Calculated properties

H2In2SSe (P1), 1:1 superlattice / PET-OMAD-S+D3(BJ) (machine-learned potential) (remark: doubtful: it relaxed to a cell whose proportions differ from the given one's by over 8%) / bulk modulus B_0: 19 GPa
Zr6MnInBi (P-6) / DFT (LDA) / DOS near E_F (about ±0.4 eV): 1.099 states/eV per atom
AlRuTi (Pmmm), 1:1 superlattice / optB88-vdW (remark: doubtful: it includes the strain energy of another functional's geometry) / ΔE_f: -0.53 eV atom⁻¹
Si2U (I4_1/amd) / DFT-PBEsol / a: 3.849 Å / lattice parameter c: 13.98 Å / crystal density: 9.435 g/cc / average nearest-neighbor distance: 2.500 Å / average distance between U and its 12 nearest neighbours: 2.981 Å; vs experimental value: a = 3.98 Å (X-ray diffraction), density 8.98 g/cm³ (α (θ), tetragonal)
Co2Ta (Fd-3m) / HISS / computed E_gap: 0.00 eV
Cu2GeSe3 (Cc) / HSE12s / computed E_gap: 0.59 eV; vs experimental value: band gap 0.81 eV (300 K, optical absorption edge)
As5P5Sb2 (Pc), 2:2 superlattice / DFT-PBEsol / crystal density: 5.172 g/cc / average nearest-neighbor distance: 2.409 Å / a: 5.541 Å / b-axis lattice constant: 7.448 Å / lattice parameter c: 13.00 Å / conventional-cell β: 112.3 °
Mo6NbTa (P4/mmm), 2:2 superlattice / MACE-MPA-0 (machine-learned potential) / ΔE_f: -0.09 eV atom⁻¹